## Zn2HfSnO6 [R3]
r2SCAN results
remark: doubtful
hole mass (harmonic mean over directions): 3.584 m_e

## AlAgOSe [Pmm2], at 1.5 GPa
r²SCAN+D3(BJ) results
remark: doubtful
density of states within about 0.2 eV of the Fermi level: 0.275 states/eV per atom

## TiSn2Si3O12 [P2], -1% biaxial strain in the (100) plane
PBE results
computed smallest direct gap: 3.472 eV

## HfSe₂, sheet
RPBE results
ionization potential: 5.59 eV

## HfSSe [P2/m]
PBE+D3(BJ) results
shortest distance from S to its first shell of neighbours: 2.539 Å
longest distance from S to its first shell of neighbours: 2.544 Å

## L12 Ni3Fe [Pm-3m], +1% biaxial strain in the (001) plane
PBEsol results
density: 9.010 g/cm³
mean distance to the nearest neighbour: 2.464 Å
shortest distance from Ni to its first shell of neighbours: 2.464 Å
longest distance from Ni to its first shell of neighbours: 2.490 Å
strain normal to the (001) plane: -1.138 %

## In2AlSb3 [P3m1]
PET-OMat-S (machine-learned potential) results
elastic constant C44: 16.95 GPa
Poisson's ratio (Hill average): 0.289
Vickers hardness (empirical estimate): 2.890 GPa
longitudinal speed of sound in a polycrystal: 3.587 km/s
transverse speed of sound in a polycrystal: 1.954 km/s
elastic Debye temperature: 199.7 K

## Ga3Al2N2As3 [R3m], -0.75% uniaxial strain along [0001]
PBE results
density of states within about 0.2 eV of the Fermi level: 0.085 states/eV per atom
energy relative to the unstrained cell: 0.548 meV/atom
uniaxial stress, positive in tension: -1.232 GPa

## Sr3HfMn2O9 [P4mm], -1.5% biaxial strain in the (001) plane
PBEsol results
volume: 11.8 Å³ per atom

## ReMgSr₂S₆ [Fm-3m], I4/mmm starting geometry
r2SCAN results
volume: 22.1 Å³ per atom

## WMn₃O₆ [P-1]
PBE+U results
largest spin moment on one atom: 4.610 μB
experimental value: WMn3O6 (Ni3TeO6-type, R3): ordered moment 4.2 μB (for Mn, 5 K, neutron powder diffraction)

## ordered Sn₀.₅Ge₀.₅ [Pmma]
PBE results
remark: doubtful
density of states within about 0.2 eV of the Fermi level: 0.087 states/eV per atom

## SrLi₄Se₂I₂ [P4/mmm]
HSE06@PBE results
computed band gap: 3.09 eV

## Mo2S3Se [P3m1], -3% uniaxial strain along [0001]
PBE+D3(BJ) results
volume: 17.4 Å³ per atom

## Ge₂Sc₂S₅ [P-3m1]
PBE results
computed smallest direct gap: 0.927 eV

## PtK₂C₂ [P-3m1], biaxially strained by +3% in the (11-20) plane
PBEsol results
strain normal to the (11-20) plane: -2.120 %

## LaSbN2Br2 [Pmm2]
PBE+D3(BJ) results
volume: 23.8 Å³ per atom

## P-AuBr, (001) biaxial strain, ε∥ = +2.4%, ε⊥ = 0
HSE06 results
computed smallest direct gap: 2.346 eV

## L12 FePd3 [Pm-3m]
EAM (force field) results
longitudinal speed of sound in a polycrystal: 4.977 km/s
transverse speed of sound in a polycrystal: 2.299 km/s
elastic Debye temperature: 319.6 K

## NbTi₂Zr₂N₅ [Immm], biaxially strained by -1.5% in the (100) plane
PBEsol results
volume: 10.4 Å³ per atom

## Ga₅InN₆ [Cm], biaxially strained by +0.5% in the (001) plane
PBEsol results
mean electron effective mass: 0.13 electron masses

## TiCo6Ge4Si2 [P-6m2]
r2SCAN results
formation energy: -0.28 eV per atom

## B1 LaTe
PBEsol results
volume: 32.6 Å³ per atom
experimental value: volume 33.11 Å³/atom (diffraction)

## layered hexagonal AlN
PBE results
shear modulus (Hill average): 124.2 GPa
Young's modulus (Hill average): 308.8 GPa
energy relative to the wurtzite structure: 109.0 meV/atom
Poisson's ratio (Hill average): 0.243
longitudinal speed of sound in a polycrystal: 10.33 km/s
experimental value: AlN (P63mc): shear modulus 130 GPa, Young's modulus 310 GPa (ceramic, 99.8% pure), longitudinal speed of sound 11 km/s; AlN (hexagonal, P63mc): Poisson's ratio 0.25 (ceramic)

## LiCrS2 [C2/m], -1.6% biaxial strain in the (001) plane
HSE06 results
computed band gap: 2.01 eV

## PtSe₂, sheet, in-plane strain: +0.75%, biaxial
PBEsol results
lowest optical phonon at the zone centre (negative if imaginary): 177.9 cm⁻¹

## Al2AsSb [R3m], +1.5% biaxial strain in the (0001) plane
MACE-MPA-0 (machine-learned potential) results
energy relative to the unstrained cell: 4.188 meV/atom
mean in-plane stress, positive in tension: 1.657 GPa

## Hf₂BiLiO₆ [C2/m]
MACE-MPA-0+D3(BJ) (machine-learned potential) results
shear modulus (Hill average): 24.32 GPa
Young's modulus (Hill average): 58.64 GPa
Poisson's ratio (Hill average): 0.206
longitudinal speed of sound in a polycrystal: 3.003 km/s
transverse speed of sound in a polycrystal: 1.828 km/s
elastic Debye temperature: 242.4 K

## Fe₂BiAlO₆ [R3]
CHGNet 0.3.0 (machine-learned potential) results
bulk modulus: 134 GPa

## rock-salt TaC [Fm-3m]
PBEsol results
remark: without LO-TO splitting
highest zone-center phonon frequency: 563 cm⁻¹

## ordered Si₀.₅Ge₀.₅ [P-3m1], biaxially strained by +1.2% in the (0001) plane
PET-OMat-S (machine-learned potential) results
remark: without LO-TO splitting
highest zone-center phonon frequency: 463 cm⁻¹
experimental value: Si0.5Ge0.5 (diamond-type random alloy, Fd-3m): highest zone-centre phonon 490 cm⁻¹ (film, 300 K, Raman scattering)

## Zr3Ti3CrN7 [Cm]
MACE-MPA-0 (machine-learned potential) results
remark: without LO-TO splitting
highest zone-center phonon frequency: 537 cm⁻¹